Calculated properties

LDA run on cubic ordered Ba0.5Sr0.5TiO3 (Fm-3m) finished: computed band gap = 1.76 eV; vs experimental value: Ba0.5Sr0.5TiO3 (alloy, Pm-3m): optical gap 3.96 eV (film)
HSE06 run on orthorhombic ordered PbS0.5Se0.5 (100) surface (Pmn21), 8.6 Å film finished: computed band gap = 1.58 eV; vs experimental value: bulk PbS0.5Se0.5 (alloy, Fm-3m): band gap 0.33 eV (300 K)
r2SCAN+rVV10 run on Ca2N, (11-20) film, about 9 Å thick finished: computed band gap = 0.00 eV
HSE06 run on rhombohedral BiSbSeTe2 (R3m), two-dimensional structure, 1 layer finished: computed band gap = 1.14 eV
PBE0@PBE run on BaAg2S2 (P-3m1), (11-20) surface, 8.6 Å film finished: computed band gap = 2.86 eV
PBE+D3(BJ) run on theta-alumina (100) surface, 11.4 Å film finished: computed band gap = 4.56 eV; vs experimental value: bulk Al2O3 (θ, C2/m): band gap 7.4 eV
LAK run on 1T-hafnium disulfide (P-3m1), two-dimensional structure, 2 layers finished: computed band gap = 1.86 eV; vs experimental value: bulk HfS2 (P-3m1): band gap 1.96 eV (indirect)
SCAN run on cubic magnesium oxide (001) surface (Fm-3m), 8.4 Å film finished: computed band gap = 4.17 eV; vs experimental value: bulk MgO (Fm-3m): band gap 7.77 eV (reflectance)
r2SCAN+D3(BJ) run on cubic ordered Al0.75In0.25N (Pm-3m) finished: computed band gap = 2.71 eV
revPBE run on iron carbide, thin film exposing the (100) face, about 8 Å thick, with Co for the outermost Fe finished: computed band gap = 0.00 eV
PW91 run on monoclinic ordered Cs2Te0.5Se2.5 (Cm) finished: computed band gap = 0.72 eV
HSEsol run on monoclinic bismuth antimonide (010) surface (P21/m), 11.2 Å film finished: computed band gap = 0.38 eV
HSE06@PBE run on CsPbCl3 (Amm2) finished: computed band gap = 3.08 eV
PBEsol run on rhombohedral HfNPPb (R3m), two-dimensional structure, 3 layers finished: computed band gap = 0.00 eV
SCAN run on 3R-NbS2 (R3m) finished: computed band gap = 0.00 eV; vs experimental value: NbS2 (P63/mmc): band gap 0 eV (a metal, no gap)
rVV10 run on triclinic AuCoH4O4 (P-1), two-dimensional structure, 1 layer (remark: doubtful: the cells may differ in a second way, such as a distortion that only some of them made, so their differences needn't come from the stated change) finished: computed band gap = 0.45 eV
r2SCAN+SOC run on Th (Fm-3m) finished: computed band gap = 0.00 eV; vs experimental value: band gap 0 eV (a metal, no gap)
LDA run on orthorhombic Cu5IrMoW (Amm2) finished: computed band gap = 0.00 eV
GLLB-SC run on InGaO3 (R3c) finished: computed band gap = 3.69 eV; vs experimental value: InGaO3 (β-Ga2O3 type, C2/m): band gap 3.3 eV (approximate)
HSE06 run on orthorhombic GeSi3Sn2 (Imm2) finished: computed band gap = 0.73 eV
PBE run on trigonal NiRu2 (11-20) surface (P-3m1), 3.9 Å film finished: computed band gap = 0.00 eV
PBEsol run on BaSrHf2O6 (I-42m) finished: computed band gap = 3.99 eV
PBE+D3(BJ) run on WSTe (Cm), sheet, 1 layer finished: computed band gap = 1.51 eV
PBEsol run on Fe2O3 (R-3c), (0001) surface, 6.6 Å film finished: computed band gap = 0.00 eV; vs experimental value: bulk Fe2O3 (hematite, R-3c): band gap 2.2 eV (direct)